Computed values

| Crystal | Symmetry | System | Theory | Remark | Result | experiment |
|---|---|---|---|---|---|---|
| Ruddlesden–Popper Li₂SrNb₂O₇ | I4/mmm, #139 | - | r²SCAN | - | direction-averaged hole mass mh (harmonic mean) 1.632 m_e | - |
| BaPtSi | P2₁3, #198 | - | PBEsol | - | calculated band gap 0.00 eV | - |
| iron oxyfluoride (FeOF) | P4₁2₁2, #92 | - | HSE06 | not the ground state | net spin moment 1.67 Bohr magnetons per atom | - |
| CdYCu4 | F-43m | - | MS-PBEl | - | E_f -0.27 eV atom⁻¹ | - |
| Al5N3PAs | R3m | - | LDA | - | average DOS within approximately ±0.2 eV of the Fermi level 0.129 states/eV per atom | - |
| C8H12N4 | P-1 | +2.4% uniaxial strain along [001] | PET-OMat-S+D3(BJ) (machine-learned potential) | - | atomic volume 9.3 Å³ per atom | unstrained C8H12N4 (P-1): volume 9.86 Å³/atom (183 K, diffraction) |
| InCrGaF₆ | C2, #5 | - | rMS-RPBEl | - | net spin moment 0.44 Bohr magnetons per atom | - |
| Ca₃SnF₂ | Cmcm, #63 | at 0.5 GPa | N12-SX | - | calculated direct gap Eg,dir 1.357 eV | - |